Simulation summary

Cu2HgGeTeS2Se (Cm) / DFT-LDA / mean density of states in a window of roughly ±0.4 eV centred on EF: 0.149 states/eV per atom
Ni3Pb (Pm-3m), on the lattice of Pt3Pb / HISS / lowest optical phonon frequency at Γ (imaginary shown as negative): 44.95 cm-1
Ba2CaSbBr2Cl (P4/mmm) / GGA-PBEsol / atomic volume: 38.6 Å³/atom
Ag2CdSe4 (I41/a), at 6 GPa / HSEsol / calculated minimum direct band gap: 1.183 eV
WMnFeAl (F-43m), -1% biaxial strain in the (001) plane / PBEsol+DMFT / calculated band gap: 0.00 eV
BaCuSn3 (I4mm), +1% biaxial strain in the (100) plane, other dimensions held / r²SCAN / lowest optical phonon frequency at Γ (imaginary shown as negative): 65.18 cm-1
Cs2Pd2CoS4 (Fmmm) / r2SCAN+rVV10 (remark: doubtful) / direction-averaged hole mass mh (harmonic mean): 2.788 m₀
gallium monochloride (C2/m) / r2SCAN+D3(BJ) (remark: without LO-TO splitting) / top zone-centre optical mode: 321 cm-1
Ti2AlN (R-3m) / r²SCAN / heat of formation: -1.23 eV/atom
SrMg2P2 (P-3m1), +1.6% uniaxial strain along [0001] / DFT-LDA / E_strained − E_unstrained: 1.673 meV per atom / uniaxial stress (tension positive): 1.513 GPa
InAlPSb (R3m), -1.2% uniaxial strain along [1-100] / GGA-PBEsol (remark: doubtful: differences from other cells or methods may come from unequal k-meshes, smearings or other settings; without LO-TO splitting) / top zone-centre optical mode: 420 cm-1
Hf5Zn (P-62m) / PET-MAD-S 1.6 (machine-learned potential) / B0: 91 GPa
Ga3AlPBi2As (Pmm2) / GGA-PBEsol / heat of formation: -0.08 eV/atom
CsLaO2 (P63/mmc) / HSE (remark: without LO-TO splitting) / top zone-centre optical mode: 439 cm-1
HgZnSe2 (Pna21) / HSE / heat of formation: -0.59 eV/atom
SrMg2Ag4 (I4/mmm) / r²SCAN (remark: doubtful) / mean density of states in a window of roughly ±0.2 eV centred on EF: 0.326 states/eV per atom
nickel selenide (Fm-3m) / HISS (remark: doubtful: a missing or small moment may come from starting with too little spin, or none) / calculated band gap: 0.00 eV
BaCaTe2 (R-3m) / r2SCANh / calculated band gap: 2.34 eV
CoPt2Ni (P4/mmm) / HISS / magnetization M: 1.10 μ_B/atom
2H-tantalum disulfide / r2SCAN+D3(BJ) / length of lattice vector a: 3.320 Å / c-axis lattice parameter: 12.10 Å / D_calc: 7.044 g/cm^3 / ⟨dNN⟩: 2.466 Å / minimum first-shell coordination distance d_min of Ta: 2.466 Å / maximum first-shell Ta–neighbour separation r_max: 2.466 Å; vs expt.: a = 3.316, c = 12.07 Å, density 6.86 g/cm³ (hexagonal)
Y2Ag2Se3S (Cm) / DFT-LDA / CBM effective mass: 0.84 m₀
CaRuO4 (I41/a), -1% biaxial strain in the (001) plane / HSE (remark: without LO-TO splitting) / top zone-centre optical mode: 879 cm-1
TiV2SiC4 (P3m1) / rSCAN / mean density of states in a window of roughly ±0.2 eV centred on EF: 0.466 states/eV per atom
Ge3Si4C7 (R3m) / MACE-MPA-0 (machine-learned potential) (remark: without LO-TO splitting) / top zone-centre optical mode: 819 cm-1
CsAgTe (P-6m2) / GGA-PBEsol / CBM effective mass: 0.08 m₀
LiRhS2 (P-3m1) / HLE17 / calculated band gap: 1.25 eV
SbGa2Al3As6 (P3m1) / PET-OMat-S (machine-learned potential) / atomic volume: 25.3 Å³/atom
hexacelsian (barium aluminosilicate) (P-3) / MACE-MPA-0 (machine-learned potential) / atomic volume: 15.1 Å³/atom; vs expt.: BaAl2Si2O8 (P21/c): volume 14.35 Å³/atom (diffraction)
L12 Fe3Pt / MACE-MPA-0 (machine-learned potential) / atomic volume: 13.1 Å³/atom; vs expt.: volume 12.97 Å³/atom (diffraction)
HfCu2 (P6/mmm), +2.25% biaxial strain in the (0001) plane / r²SCAN / atomic volume: 15.1 Å³/atom
Heusler ZrPd2Al (Fm-3m), +1% biaxial strain in the (001) plane / HSE / ⟨vF⟩: 4.918 10⁵ m/s / E_strained − E_unstrained: 1.211 meV per atom / average in-plane normal stress (+ tensile, − compressive): 0.992 GPa
Ir2RhPt (I-4m2) / GGA-PBEsol / atomic volume: 14.1 Å³/atom